| Crystal | Symmetry | System | Functional | Remark | Result | measured |
|---|---|---|---|---|---|---|
| cubic YbKBr3 | Pm-3m, No. 221 | - | DD-PBE0 | 4f levels left out | theoretical smallest direct gap 6.739 eV | - |
| tetragonal BiGa2Sb | P-4m2, No. 115 | P-4m2 configuration, 67% heteroatomic pairs | PET-MAD-S 1.6 (machine-learned potential) | - | volume 30.5 Å³/atom | - |
| monoclinic MnNaO2 | P2/c, No. 13 | - | WC | - | largest spin moment on one atom 3.237 μB | MnNaO2 (C2/m): ordered moment 2.92 μB (for Mn, neutron powder diffraction) |
| Bi2Si2O7 | Fd-3m | - | MACE-MPA-0 (machine-learned potential) | - | volume 11.2 Å³/atom | - |
| monoclinic Se2Te | C2, No. 5 | - | r2SCAN+D3(BJ) | - | density 5.471 g/cm³; mean distance to the nearest neighbour 2.483 Å; lattice constant a 7.635 Å; lattice constant b 4.260 Å; lattice constant c 5.331 Å; β of the conventional cell 91.16 ° | - |
| Pd | - | +1.5% biaxial strain parallel to (111), zero out-of-plane strain | MEAM (force field) | - | energy relative to the unstrained cell 8.438 meV/atom; mean in-plane stress, positive in tension 5.827 GPa | - |
| rhombohedral Sn3Bi2As6 | R3m, No. 160 | - | vdW-DF-cx | - | density of states within about 0.4 eV of the Fermi level 0.259 states/eV per atom | - |
| Ti4CuTe8 | F-43m | - | HSE06 | - | theoretical band gap 0.00 eV | - |
| HfNb3Si2C6 | P3m1 | - | PET-MAD-S 1.6 (machine-learned potential) | - | volume 13.2 Å³/atom | - |
| Y2MnZrS6 | R3 | - | HSE06 | - | lattice constant a 6.672 Å; lattice constant c 17.87 Å; density 3.734 g/cm³; mean distance to the nearest neighbour 2.569 Å; shortest distance from Zr to its first shell of neighbours 2.524 Å; longest distance from Zr to its first shell of neighbours 2.612 Å | - |
| rhombohedral CuAg4Cl5 | R3m, No. 160 | - | r²SCAN | doubtful: it relaxed to a cell whose proportions differ from the given one's by over 8% | volume 24.4 Å³/atom | - |
| Bi2Te3-type In2Te3 | - | - | vdW-DF | - | density of states within about 0.2 eV of the Fermi level 0.341 states/eV per atom | - |
| trigonal BiInPd3Ni | P3m1, No. 156 | - | PET-OMat-S (machine-learned potential) | - | formation energy -0.19 eV/atom | - |
| cubic MoW | Fd-3m, No. 227 | - | PET-OMat-S (machine-learned potential) | - | longitudinal speed of sound in a polycrystal 5.518 km/s; transverse speed of sound in a polycrystal 2.974 km/s; elastic Debye temperature 392.4 K | - |
| Pd2PtC2 | C2 | - | PBEsol | - | density of states within about 0.2 eV of the Fermi level 0.444 states/eV per atom | - |
| orthorhombic SnHg5Se4Te2 | Pmm2, No. 25 | - | PBEsol | - | density 9.275 g/cm³; mean distance to the nearest neighbour 2.866 Å; lattice constant a 3.698 Å; lattice constant b 11.88 Å; lattice constant c 6.897 Å; mean distance from the Hg site to its 6 nearest neighbours 2.947 Å | - |
| TiSn2 | Fddd | on the lattice of MoSn2 | r²SCAN | - | density of states within about 0.4 eV of the Fermi level 0.667 states/eV per atom; shear modulus (Hill average) 44.10 GPa; Young's modulus (Hill average) 116.0 GPa; Poisson's ratio (Hill average) 0.315; longitudinal speed of sound in a polycrystal 4.642 km/s; transverse speed of sound in a polycrystal 2.413 km/s | - |
| orthorhombic Ir3La4Ge | Pmm2, No. 25 | at p = 1.5 GPa | r²SCAN | - | longest distance from Ge to its first shell of neighbours 2.592 Å; change in volume -1.659 % | - |
| orthorhombic AlCuTi2 | Pmmm, No. 47 | - | EAM (force field) | doubtful: it relaxed to a cell whose proportions differ from the given one's by over 8% | shear modulus (Hill average) 27.51 GPa; Young's modulus (Hill average) 75.30 GPa; Poisson's ratio (Hill average) 0.368; longitudinal speed of sound in a polycrystal 5.249 km/s; transverse speed of sound in a polycrystal 2.396 km/s; elastic Debye temperature 318.2 K | - |
| monoclinic HgMg3SSe3 | Pm, No. 6 | - | PBEsol | - | volume 25.9 Å³/atom | - |
| tetragonal TiNbN | P4/nmm, No. 129 | - | HSE06 | without LO-TO splitting | highest zone-center phonon 636 cm-1 | - |
| monoclinic AlIn2P3 | C2/m, No. 12 | - | HSE06 | - | density of states within about 0.2 eV of the Fermi level 0.261 states/eV per atom | - |
| tetragonal PbCs2Cl2At2 | I4/mmm, No. 139 | - | SCAN | - | theoretical smallest direct gap 2.548 eV | - |
| HfTiGe | P4/nmm | +3% biaxial strain in the (110) plane | PBEsol+DMFT | - | largest lasting moment of a d shell in the paramagnet 0.263 μB; largest instantaneous moment of a d shell 1.661 μB; mass enhancement of the quasiparticles 1.216 | - |
| hexagonal Ti3GeN2 | P63/mmc, No. 194 | (11-20) plane strained biaxially by -1.5% | MACE-MPA-0 (machine-learned potential) | - | volume 11.6 Å³/atom | - |
| cubic La2SbSe | Fd-3m, No. 227 | - | AM05 | - | density of states within about 0.4 eV of the Fermi level 0.435 states/eV per atom | - |
| rhombohedral SnMgN2 | R-3m, No. 166 | - | SevenNet-0 (machine-learned potential) | without LO-TO splitting | highest zone-center phonon 480 cm-1 | - |
| C6H12AgN2O8 | P-1 | +2.4% biaxial strain in the (001) plane, other dimensions held | HSE06+D3(BJ) | - | density of states within about 0.4 eV of the Fermi level 0.096 states/eV per atom | - |
| rhombohedral AgBiSeTe | R-3m, No. 166 | - | PBEsol | - | volume 28.2 Å³/atom | - |
| orthorhombic Mn2B | Fddd, No. 70 | +3% biaxial strain parallel to (100), zero out-of-plane strain | r²SCAN | - | mean distance to the nearest neighbour 2.139 Å; shortest distance from B to its first shell of neighbours 2.091 Å; longest distance from B to its first shell of neighbours 2.199 Å | - |
| trigonal MoWAs2Br2 | P3m1, No. 156 | (0001) plane strained biaxially by -1% | r2SCAN+D3(BJ) | - | lattice constant a 3.247 Å; lattice constant c 13.25 Å; density 8.095 g/cm³; mean distance to the nearest neighbour 2.560 Å; shortest distance from Mo to its first shell of neighbours 2.548 Å; longest distance from Mo to its first shell of neighbours 2.582 Å | - |
| Y2Ga2Se | R-3m | - | PET-MAD-S 1.6 (machine-learned potential) | - | elastic constant C44 52.29 GPa; Poisson's ratio (Hill average) 0.230; longitudinal speed of sound in a polycrystal 4.799 km/s; transverse speed of sound in a polycrystal 2.842 km/s; elastic Debye temperature 332.6 K | - |